Calculated properties

With DFT (LDA), we obtain for a (001)-oriented slab of platinum diarsenide (≈11 Å thick, As → P substitution at the outermost As sites) a calculated bandgap energy of 0.00 eV.
With PBE0@PBE, we obtain for a (11-20)-oriented SnPbSSe surface (R3m) (t_film = 6.4 Å) a calculated minimum direct band gap of 1.833 eV.
With DFT (r2SCAN), we obtain for N_{O} (site 2 of 5) in VTaO5 (P21/m) (10% N doping) a total spin moment per cell of 1 Bohr magnetons.
Calculations on ZrHf3Sn2Ba2O12 (Cm) with DFT-PBEsol (remark: doubtful) yield an orientationally averaged effective hole mass (harmonic average) of 2.304 m0.
Calculations on ordered CdSe0.8Te0.2 (I-4m2) with PET-OMAD-S+D3(BJ) (machine-learned potential) yield a softest optical mode frequency at q = 0 (negative if unstable) of 25.30 1/cm.
With SCAN, we obtain for K2OsBr6 (Fm-3m) a DOS within ~0.4 eV of EF of 0.374 states/eV per atom, a degree of spin polarisation around EF of -97.63 % and a largest local spin magnetic moment μ_spin of 1.418 Bohr magnetons.
Calculations on a (100)-oriented dimanganese arsenide surface (P4/nmm) (t_film = 8.9 Å) with WC yield a net magnetization of 1.79 μ_B/atom.
Calculations on a (100)-oriented VTiGe2Si2 surface (C2) (t_film = 4.2 Å) with DFT-PBEsol yield a nearest-neighbor distance averaged over all atoms of 2.530 Å, a z_max − z_min of the slab's atomic positions of 2.529 Å and a shortest interatomic distance of 2.519 Å.
Calculations on a (001)-oriented Ag2Au3 surface (Immm) (t_film = 14.3 Å) with DFT-PBEsol yield a surface energy of 1.16 J/m².
With DFT-PBE, we obtain for a (010)-oriented GeC5Si2 surface (Cm) (t_film = 7.5 Å) a surface energy of 2.29 J/m².
With DFT (LDA), we obtain for LaAl2Ge2 (P-3m1) a DOS within ~0.2 eV of EF of 0.369 states/eV per atom.
Calculations on the (111) surface of K (Im-3m) (9.0 Å film) with DFT-PBE yield a work function Φ of 2.15 eV. In experiments on K (Im-3m), the work function is 2.3 eV.
Calculations on neutral V_{Te} (site 3 of 6) in a sheet of InScSb2Te6 (20-atom cell, chemical potentials of the pure elements) with PET-OMAD-S (machine-learned potential) yield a defect formation enthalpy ΔHf of 1.74 eV.
Calculations on the (110) surface of CoNiAl2 (P4/mmm) (10.2 Å film) with SevenNet-0 (machine-learned potential) yield a surface energy of 1.44 J/m².
Calculations on neutral V_{P} (site 2 of 3) in ordered InP0.5As0.5 (Cm) (24-atom cell, chemical potentials of the pure elements) with MACE-MPA-0 (machine-learned potential) yield a defect formation enthalpy ΔHf of 1.87 eV.
Calculations on ZrSn2S4Se2 (Cm) with r2SCAN+D3(BJ) yield a unit-cell parameter a of 6.424 Å, a cell parameter along the b axis of 3.713 Å, a c lattice constant of 18.01 Å, a density of 4.753 g cm⁻³, a nearest-neighbor distance averaged over all atoms of 2.599 Å and a mean interatomic distance between zirconium and its 6 nearest neighbouring atoms of 2.623 Å.
With MACE-MPA-0 (machine-learned potential), we obtain for GaInSc2Zr2 (P-6m2) a bulk elastic modulus of 90 GPa.
Calculations on neutral V_{Mg} in ordered Mg0.25Zn0.75Te (P-43m) (32-atom cell, chemical potentials of the pure elements) with MACE-MPA-0 (machine-learned potential) yield a defect formation enthalpy ΔHf of 2.48 eV.
Calculations on NbTaY2O8 (C2) with revTPSS (remark: doubtful: it includes the strain energy of another functional's geometry) yield a heat of formation of -3.23 eV per atom.
With DFT-PBEsol, we obtain for a (110)-oriented FeNaCs2F6 surface (Fm-3m) (t_film = 12.3 Å) an IP of 5.70 eV.
With DFT-PBEsol, we obtain for Cu2Cs6SO (P-3m1) a maximum phonon frequency at Γ (simulation cell) of 253.7 1/cm and an orientationally averaged effective hole mass (harmonic average) of 1.378 m0.
With PBE+D3(BJ), we obtain for a 2D slab of yttrium chloride (C2/m) (2L) a nearest-neighbor distance averaged over all atoms of 2.642 Å, a geometric thickness (center to center of the outermost atoms) of 8.983 Å and an average interlayer spacing of 5.998 Å.
Calculations on GaAlAs2 (Pmn21) with SevenNet-l3i5 (machine-learned potential) yield a heat of formation of -0.43 eV per atom.
Calculations on a 2D slab of orthorhombic germanium selenide (thickness 1 layer) with DFT (LDA) yield a calculated bandgap energy of 1.14 eV. In experiments on GeSe (Pnma), the band gap is 1.26 eV (nanostructure, 4 layers, diffuse reflectance).
Calculations on ordered Sn0.75Si1.25C (Pm) with DFT (r2SCAN) yield a DOS within ~0.4 eV of EF of 0.240 states/eV per atom.
Calculations on SnZnO2 (Cm) with SevenNet-l3i5+D3(BJ) (machine-learned potential) yield a maximum phonon frequency at Γ (simulation cell) of 528.7 1/cm.
With DFT-PBE, we obtain for Al2GaInSb4 (I-42m) a bulk elastic modulus of 45 GPa.
Calculations on Ni substituting for Si in CoSi2 (I4/mmm) (under -0.8% of biaxial strain in the (001) plane, 1 in 16) with DFT-PBE yield a DOS within ~0.4 eV of EF of 0.425 states/eV per atom.
Calculations on a (11-20)-oriented dicalcium nitride surface (R-3m) (t_film = 3.6 Å) with DFT-PBE yield a nearest-neighbor distance averaged over all atoms of 2.203 Å, a z_max − z_min of the slab's atomic positions of 1.900 Å and a shortest interatomic distance of 2.203 Å.
With DFT (r2SCAN), we obtain for neutral Ga_{Al} (site 2 of 2) in InAl2GaO6 (R3) (40-atom cell, chemical potentials of the pure elements) a defect formation enthalpy ΔHf of 3.06 eV.
Calculations on neutral Zr_{Ta} in TaZrC2 (R-3m) (28-atom cell, chemical potentials of the pure elements) with rSCAN (remark: doubtful: it includes the strain energy of another functional's geometry) yield a defect formation enthalpy ΔHf of -0.49 eV.
Calculations on a neutral Ta vacancy in HfTaTe4 (P-3m1) (24-atom cell) with r2SCAN+D3(BJ) yield a DOS within ~0.4 eV of EF of 0.401 states/eV per atom.